Computed values

trigonal scandium indium gallium oxide Sc2InGaO6 (space group P-3m1) was studied in HSE06, where its volume per atom equals 12.1 Å3/atom.
orthorhombic Cu2GeTe3 (space group Imm2) (+2% biaxial strain parallel to (010), zero out-of-plane strain) was studied in r2SCAN (remark: without LO-TO splitting), where its ω_max(Γ) equals 210 cm-1.
Within r2SCAN, Pd2RhAl (space group P4/mmm) is found to have a formation energy from the elements of -0.51 eV atom⁻¹.
Within r2SCAN, tetragonal intermetallic MnFeZn4 (space group P4/mmm) (uniaxially strained by +1.6% along [100], zero transverse strain) is found to have a mean nearest-neighbor separation of 2.664 Å, a minimum first-shell coordination distance d_min of Mn of 2.711 Å and a longest Mn bond length in the first coordination shell of 2.754 Å.
Within PBEsol, tetragonal K2LiScI2Br4 (space group I4/m) (ε_biax = +1.5% in the (110) plane) is found to have a softest optical mode frequency at q = 0 (negative if unstable) of 12.81 cm-1, an average high-frequency dielectric constant of 3.832 and an isotropically averaged refractive index n(λ → ∞) of 1.958.
Within vdW-DF2, tetragonal magnesium mercury zinc telluride Mg2HgZnTe4 (space group I-42m) is found to have a formation energy from the elements of -0.63 eV atom⁻¹.
Within r2SCAN, rhombohedral lutetium indium selenide Lu2InSe (space group R-3m) (lattice fixed to that of Sc2InSe) is found to have a mean nearest-neighbor separation of 2.791 Å and a ⟨d_NN⟩ (Lu site, 3-fold coordination) of 2.724 Å.
Within r2SCAN, monoclinic rubidium potassium thallium iodide Rb2KTlI4 (space group P2/m) (-2.4% [100] uniaxial strain) is found to have a softest optical mode frequency at q = 0 (negative if unstable) of 22.17 cm-1, an average high-frequency dielectric constant of 3.142 and an isotropically averaged refractive index n(λ → ∞) of 1.773.
Within r²SCAN+rVV10, HgMn4S2Te3 (space group R3m) (remark: not the ground state; doubtful: it includes the strain energy of another functional's geometry) is found to have a formation energy from the elements of -0.61 eV atom⁻¹.
orthorhombic Ge7C (space group Amm2) (ε_biax = +1.6% in the (001) plane) was studied in HSE12, where its electronic density of states near the Fermi level (within about 0.2 eV) equals 0.046 states/eV per atom, its energy difference ΔE with respect to the unstrained lattice equals 4.982 meV per atom and its half-trace of the in-plane stress tensor (compression negative) equals 2.434 GPa.
rhombohedral ordered Cd0.8Mg0.2Se (space group R-3m) was studied in HSE06, where its calculated band-gap energy equals 0.68 eV.
monoclinic Ta3Nb3As3Sb2P (space group C2) (2 GPa) was studied in r2SCAN (remark: without LO-TO splitting), where its ω_max(Γ) equals 355 cm-1.
orthorhombic BaZn2SiGe (space group Imm2) was studied in PET-MAD-S 1.6 (machine-learned potential), where its bulk modulus equals 55 GPa.
Within PBEsol, orthorhombic beryllium zinc sulfide BeZnS2 (space group Pmn2_1) is found to have a v_t (polycrystal) of 3.677 km/s and a θ_D from the mean sound velocity of 478.4 K.
Measurements on CoFe0.5Al0.5 (Pm-3m) find an ordered moment of 2.68 μB (film, 10 nm, for Fe, 300 K, XMCD sum rules). Within r2SCAN, L21 Co2FeAl (-0.75% [111] uniaxial strain) is found to have an electronic density of states near the Fermi level (within about 0.2 eV) of 0.274 states/eV per atom, a mean Fermi speed of 6.123 10⁵ m/s, a spin polarisation near the Fermi level of 36.50 %, a largest atomic spin magnetic moment of 2.943 Bohr magnetons, an energy difference ΔE with respect to the unstrained lattice of 0.744 meV per atom and a stress along the uniaxial loading direction (positive for tension) of -2.922 GPa.
orthorhombic SrYAuSTe2 (space group Cmcm) was studied in PET-OMAD-S+D3(BJ) (machine-learned potential), where its VRH shear modulus G equals 32.46 GPa, its Young's modulus (Voigt–Reuss–Hill average) equals 81.85 GPa, its polycrystalline Poisson's ratio ν (Hill average) equals 0.261, its longitudinal wave velocity of the polycrystalline aggregate equals 3.703 km/s, its v_t (polycrystal) equals 2.106 km/s and its θ_D from the mean sound velocity equals 238.4 K.
Rb2HfIBr5 (space group I4mm) was studied in HSE06, where its calculated E_g (direct) equals 3.793 eV.
Co3InAl2 (space group P4/mmm) was studied in MACE-MPA-0 (machine-learned potential), where its VRH shear modulus G equals 84.98 GPa, its Young's modulus (Voigt–Reuss–Hill average) equals 216.4 GPa, its c11 equals 256.0 GPa, its c12 equals 108.8 GPa, its c13 equals 123.7 GPa and its c33 equals 210.2 GPa.
Measurements on unstrained TeO2 (P41212) find a volume of 14.70 Å³/atom (diffraction). Within SOGGA, orthorhombic TeO2 (space group Fdd2) (+1% [010] uniaxial strain) (remark: doubtful: it relaxed to a cell whose proportions differ from the given one's by over 8%) is found to have a volume per atom of 15.2 Å3/atom.
orthorhombic Mg2PbGeN4 (space group Pmn2_1) was studied in HSE06, where its calculated E_g (direct) equals 1.825 eV.
Within PET-OMAD-S (machine-learned potential), SrPdAg4 (space group P-6m2) (-1% biaxial strain in the (10-10) plane) is found to have an energy difference ΔE with respect to the unstrained lattice of 1.881 meV per atom and a half-trace of the in-plane stress tensor (compression negative) of -1.518 GPa.
Within r2SCAN, orthorhombic YAgSSe (space group Cmm2) is found to have a formation energy from the elements of -1.51 eV atom⁻¹.
Within r2SCAN, trigonal intermetallic Nb2W3Mo4 (space group P-3m1) (ε_biax = -0.5% in the (0001) plane) is found to have a softest optical mode frequency at q = 0 (negative if unstable) of 118.4 cm-1.
rhombohedral magnesium gallium bismuth oxide Mg2GaBiO6 (space group R3) was studied in r2SCAN, where its electron band mass equals 0.36 m0.
BaSrAl3GaO8 (space group P3) was studied in DSH, where its calculated band-gap energy equals 7.72 eV.
InHCl (space group I4/mmm) was studied in PET-MAD-S 1.6 (machine-learned potential), where its formation energy from the elements equals -0.60 eV atom⁻¹.
Within HSE06, AlBN2 (space group Pmn21) (+3% biaxial strain in the (100) plane, other dimensions held) is found to have a calculated E_g (direct) of 5.955 eV.
Within PBEsol, Ba2GeO4 (space group Fddd) is found to have a formation energy from the elements of -2.51 eV atom⁻¹.
Within PBEsol, rhombohedral praseodymium aluminum nickel oxide Pr2AlNiO6 (space group R-3) is found to have a ρ of 7.127 g/cm³, a mean nearest-neighbor separation of 1.969 Å, an a of 5.409 Å, a c-axis length of 12.78 Å and an average bond length from Al to its 6 closest atoms of 1.886 Å.
Within r²SCAN+rVV10, ZrTi2Te6 (space group P-31m) is found to have a bulk modulus of 30 GPa.
Within r2SCAN, orthorhombic RbTlInNbTe4 (space group I222) (lattice fixed to that of CsTlInNbTe4) is found to have a softest optical mode frequency at q = 0 (negative if unstable) of 19.90 cm-1, an average high-frequency dielectric constant of 7.760 and an isotropically averaged refractive index n(λ → ∞) of 2.786.
NbB2 (space group P63/mmc) was studied in r2SCAN, where its electronic density of states near the Fermi level (within about 0.4 eV) equals 0.119 states/eV per atom.